First-principles data

Within r2SCAN, against HSE06's band edges, Pt on Ga's site in GaTaO4 (space group Pnc2) is found to have a defect donor level below the conduction band edge of 1.76 eV, an acceptor level above the VBM of 3.77 eV and a depth ΔE of the deepest defect level from the closer of Ec and Ev of 1.76 eV.
Within the study of a defect in HSE06 (with r2SCAN+rVV10's lattice and size correction), Cu on Ga's site in Cu2GaAlTe4 (space group I-4) is found to have an acceptor transition level of the defect above the valence band maximum (HSE06) of 0.13 eV and a min(ET − EV, EC − ET) for the deepest defect level in HSE06 of 0.54 eV.
Within r2SCAN+rVV10, Ca35NbN12Te18 (space group P1) is found to have a formation energy of -1.53 eV atom⁻¹.
Within r²SCAN, TmP (space group Fm-3m) is found to have a modulus of elasticity in shear of 71 GPa and a Young's modulus E of 170 GPa.
Within r²SCAN, La3NdHf4O14 (space group R-3m) (remark: 4f moments left out) is found to have a magnetic moment per atom of 0.00 μ_B/atom.
Ti2C (space group Fd-3m) was studied in r2SCAN+rVV10, where its density equals 4.50 g cm⁻³, its ΔE vs. competing phases equals 8 meV per atom, its cohesive energy equals 6.61 eV atom⁻¹ and its DOS at the Fermi level equals 0.38 per eV per atom.
Within r2SCAN+rVV10, the (0001) face of TlNdS2 (space group R-3m) is found to have a surface energy σ of 0.32 J/m².
MgCd4Te5 (space group I-4) was studied in r2SCAN+rVV10, where its density equals 5.38 g cm⁻³, its ΔE vs. competing phases equals 2 meV per atom and its cohesive energy equals 2.58 eV atom⁻¹.
CaSnCl4 (space group C2/m) was studied in HSE06+D3, where its computed Eg^dir equals 3.90 eV, its computed energy gap including spin-orbit interaction equals 3.71 eV, its density equals 2.97 g cm⁻³ and its ΔE vs. competing phases equals 61 meV per atom.
Within r2SCANh, Ba2FeNbO6 (space group Fm-3m) is found to have a site magnetic moment (max.) of 4.04 μ_B, a magnetisation μ0M of 0.00 T and an energetic preference for ferromagnetism over the lowest-lying alternative ordering of -22 meV per magnetic atom.
Cd2TeSe (space group P-4m2) (carriers: electrons) was studied in HSE, where its effective mass m* of electrons along the axis of smallest mass from the HSE06 hybrid functional equals 0.11 m₀, its effective mass m* of electrons along the axis of largest mass from the HSE06 hybrid functional equals 0.11 m₀, its assured m*_DOS,e (HSE06) equals 0.10 m₀, its electron complexity factor (HSE06) equals 0.9, its assured Fermi surface complexity factor for electrons from HSE06 equals 0.9 and its HSE06 minimum direct CB1–CB2 splitting near the CBM equals 2.21 eV.
Within LDA, the (103) face of Sc4HfN5 (space group Immm) is found to have a work function Φ of 2.86 eV.
Ge3As2Te6 (space group R-3m) was studied in r2SCAN+D4, where its sliding barrier ΔE_slide equals 1.86 meV/Å².
Within r²SCAN, the (001) face of LaMnAl11 (space group C2/m) is found to have a r²SCAN adsorption energy E_ads of molecularly adsorbed NH3 of -0.91 eV.
Within rev-vdW-DF2, 2H-MoSe2 (space group P63/mmc) is found to have a formation energy of -0.68 eV atom⁻¹. Experimentally, it has a formation enthalpy of -234.2 kJ/mol (powder, 298.15 K, fluorine-combustion calorimetry).
CsAg2InS3 (space group P21/c) was studied in r2SCAN+rVV10, where its density equals 5.55 g cm⁻³, its ΔE vs. competing phases equals 19 meV per atom and its cohesive energy equals 3.43 eV atom⁻¹.